DFT results

CHfNTi (No. 119) | r2SCAN | unit-cell edge length a: 4.449 Å | unit-cell parameter c: 8.925 Å | mass density: 9.487 g/cm³ | average distance from each atom to its closest neighbor: 2.205 Å
marcasite-type ruthenium dinitride, at 6 GPa | PBEsol | unit-cell edge length a: 4.045 Å | cell parameter along the b axis: 4.833 Å | unit-cell parameter c: 2.651 Å | mass density: 8.273 g/cm³ | average distance from each atom to its closest neighbor: 1.570 Å | shortest Ru nearest-neighbour distance: 2.029 Å [experimental value: RuN2 (Pnnm): a = 4.073, b = 4.888, c = 2.707 Å (on the paper's own axes)]
LaLiMgPd2 (No. 119) | r2SCAN | unit-cell edge length a: 4.016 Å | unit-cell parameter c: 12.67 Å | mass density: 6.224 g/cm³ | average distance from each atom to its closest neighbor: 2.790 Å | shortest La nearest-neighbour distance: 3.150 Å | longest center-to-vertex distance in the La coordination polyhedron: 3.150 Å
cobalt arsenide sulfide (CoAsS) (No. 31) | r2SCAN | unit-cell edge length a: 3.466 Å | cell parameter along the b axis: 4.585 Å | unit-cell parameter c: 5.547 Å | mass density: 6.250 g/cm³ | average distance from each atom to its closest neighbor: 2.269 Å | shortest S nearest-neighbour distance: 2.246 Å [experimental value: CoAsS (cobaltite, Pca21): density = 6.3 g/cm³ (specific gravity)]
Pb4Se3SnTe2 (No. 160) | r2SCAN | unit-cell edge length a: 4.447 Å | unit-cell parameter c: 54.45 Å | mass density: 7.689 g/cm³ | average distance from each atom to its closest neighbor: 3.123 Å
F4Tl2V (No. 139), +2.4% biaxial strain in the (001) plane | r2SCAN | unit-cell edge length a: 4.232 Å | unit-cell parameter c: 13.70 Å | mass density: 7.252 g/cm³ | average distance from each atom to its closest neighbor: 2.271 Å | shortest V nearest-neighbour distance: 2.055 Å | longest center-to-vertex distance in the V coordination polyhedron: 2.116 Å
As2Mn (No. 58) | PBEsol | unit-cell edge length a: 5.347 Å | cell parameter along the b axis: 6.034 Å | unit-cell parameter c: 2.850 Å | mass density: 7.396 g/cm³ | average distance from each atom to its closest neighbor: 2.366 Å
SrPtZn (P-6m2) | r2SCAN | unit-cell edge length a: 4.350 Å | unit-cell parameter c: 4.321 Å | mass density: 8.163 g/cm³ | average distance from each atom to its closest neighbor: 2.779 Å